Crystal, Space group, System, Theory, Remark, Result, expt.
(21-1)-oriented Ag7CuPd2 surface, Pm, -, RPBE, -, RPBE adsorption energy of H -0.11 eV, -
(10-12)-oriented AlSc2F9 surface, P-3m1, -, r²SCAN, -, surface energy 0.9 J m-2, -
LaRh3B2, C2/m, (001) surface, r²SCAN, -, vacuum work function 2.0 eV, -
lead fluoride (PbF2), Fm-3m, -, HSE06, -, theoretical minimum direct energy gap 5.86 eV, band gap 5.0 eV (cubic)
Ga2Ni4Ca, P42/mnm, compare: mixture, LDA, -, V0 (LDA) 13.32 A^3/atom; formation energy in the local density approximation -0.412 eV per atom, -
tantalum oxytrifluoride (TaOF3), Cmcm, -, r²SCAN+rVV10, -, theoretical energy gap of a single layer in vacuum 3.90 eV, -
AlTlF6, P21/c, -, r²SCAN+rVV10, -, effective hole mass mh* along the direction of largest mass 4.36 m₀; vertical energy spacing from the valence band edge to the next band below 0.00 eV; minimum CB to CB+1 separation ΔE_min around the CBM 1.09 eV; smallest separation ΔE_min to the next band for near-edge hole states 0.00 eV, -
Al5Ba4, P-3m1, -, r²SCAN, -, net spin moment 0.0 Bohr magnetons per atom, -
(0001)-oriented TlMg surface, R-3m, -, RPBE, relaxed again to a volume 9% larger than its try's, RPBE adsorption energy of Cl -0.52 eV, -
BeTl2Cl4, Pnma, -, DD-RSH-CAM with spin-orbit coupling, -, theoretical energy gap 5.9 eV, -
platinum disulfide (PtS2), P21/c, -, r²SCAN+D4, -, V/N 20 A^3/atom, PtS2 (P-3m1): volume 18.26 Å³/atom (diffraction)
(100)-oriented ZnSbO2Cl surface, P4mm, -, r²SCAN+rVV10, -, VBM depth below vacuum (semi-local functional) 6.87 eV; semi-local DFT electron affinity (EA) 4.46 eV, -